Simulation summary

Formula & Space group & Functional & Average volume per atom [Å³/atom] & experiment \\
\hline
Al6Ag & R-3m, No. 166 & r²SCAN & 16 & - \\
Pt2Rh3Ru2 & C2/m, No. 12 & r2SCAN+SOC & 14 & - \\
NbYAsO & P4/nmm, No. 129 & r²SCAN & 18 & - \\
TiZnBaSe4 & P4/nbm, No. 125 & GGA-PBEsol & 28 & - \\
Sr8MgIn2 & Immm & r²SCAN & 42 & - \\
Hg4Mg4RbCsAs6 & Fmmm, No. 69 & SG4 & 26 & - \\
Ca3SO5 & Imm2, No. 44 & r²SCAN & 14 & - \\
Pb2SrF6 & Immm, No. 71 & HSE & 17 & - \\
YTiF6 & Fm-3m & SevenNet-0 (machine-learned potential) & 18 & - \\
Cr2Al3 & P4132 & PET-OMat-S (machine-learned potential) & 14 & - \\
InRhU & P-62m, No. 189 & GGA-PBEsol & 20 & - \\
mercurous sulfate & P2/c, No. 13 & r2SCAN+D3(BJ) & 17 & volume = 16.59 Å³/atom (295 K, diffraction) \\